Simulation summary

Calculations on rock-salt nickel monoxide (+1.6% biaxial strain in the (001) plane, other dimensions held) with rigid-ion Morse (force field) (remark: not the ground state; without LO-TO splitting) yield a highest-frequency Γ mode without LO–TO splitting of 359 cm^-1. As measured, NiO (Fm-3m) has a highest zone-centre phonon of 399 cm⁻¹ (at room temperature, by infrared reflectivity, on a single crystal).
With DFT-HSE06, we obtain for Ba1 Mo1 O6 P1 in P312, #149 a magnetic moment per atom of 0.11 Bohr magnetons per atom.